Computed values

| Formula | Symmetry | Theory | Mean atomic volume [Å³ per atom] | experiment |
|---|---|---|---|---|
| cubic europium selenide (EuSe) | Fm-3m | GGA-PBEsol | 26.5 | volume 29.66 Å³/atom (diffraction) |